Calculations on WIr2Al in P4/mmm, tetragonal with PBEsol (remark: without LO-TO splitting) yield an ω_max(Γ) of 367 cm^-1.
Calculations on WC-type NbN in P-6m2, hexagonal (under biaxial strain of +1% in the (11-20) plane) with PET-OMAD-S (machine-learned potential) (remark: without LO-TO splitting) yield an ω_max(Γ) of 520 cm^-1.
Calculations on NaCl-type ScBi with PBEsol (remark: without LO-TO splitting) yield an ω_max(Γ) of 196 cm^-1.
With PBE, we obtain for SbCuS2 in P3m1 (remark: without LO-TO splitting) an ω_max(Γ) of 305 cm^-1. When SbCuS2 (chalcostibite, Pnma) is measured, the highest zone-centre phonon is 335 cm⁻¹ (film, Raman).
Calculations on wurtzite AlAs in P63mc with PBEsol (remark: without LO-TO splitting) yield an ω_max(Γ) of 357 cm^-1. As measured, AlAs (zinc blende, F-43m) has a highest zone-centre phonon of 363 cm⁻¹ (Raman).
Calculations on half-Heusler TiNiGe in F-43m, cubic (P = 3 GPa) with PBEsol (remark: without LO-TO splitting) yield an ω_max(Γ) of 298 cm^-1.
Calculations on rock salt HfC in Fm-3m, cubic (+1.5% uniaxial strain parallel to [001]) with PBEsol (remark: without LO-TO splitting) yield an ω_max(Γ) of 459 cm^-1.
With PET-OMAD-S (machine-learned potential), we obtain for half-Heusler LuNiSb (remark: without LO-TO splitting) an ω_max(Γ) of 184 cm^-1.
With PET-OMAD-S (machine-learned potential), we obtain for ScAlN2 in P-4m2 (remark: without LO-TO splitting) an ω_max(Γ) of 658 cm^-1.
With r2SCAN, we obtain for Ru3Rh in P-6m2, hexagonal (remark: without LO-TO splitting) an ω_max(Γ) of 264 cm^-1.
With PBEsol, we obtain for ordered W0.5Mo0.5N in P3m1, trigonal (remark: without LO-TO splitting) an ω_max(Γ) of 737 cm^-1.
With PET-OMat-S (machine-learned potential), we obtain for hexagonal MgB2 (remark: without LO-TO splitting) an ω_max(Γ) of 687 cm^-1.
With PBEsol, we obtain for ordered Sn0.5Si0.5O2 in I-4, tetragonal (remark: without LO-TO splitting) an ω_max(Γ) of 938 cm^-1.
Calculations on ordered Hf0.5Zr0.5N in P-6m2, hexagonal with PET-OMAD-S (machine-learned potential) (remark: without LO-TO splitting) yield an ω_max(Γ) of 636 cm^-1.
With PET-OMAD-S (machine-learned potential), we obtain for ordered Cd0.5Zn0.5O in P3m1, trigonal (remark: without LO-TO splitting) an ω_max(Γ) of 532 cm^-1.
With PBEsol, we obtain for rock salt CsI (remark: without LO-TO splitting) an ω_max(Γ) of 62 cm^-1. Experimentally, CsI (Pm-3m) has a highest zone-centre phonon of 63.7 cm⁻¹ (give or take 1.7).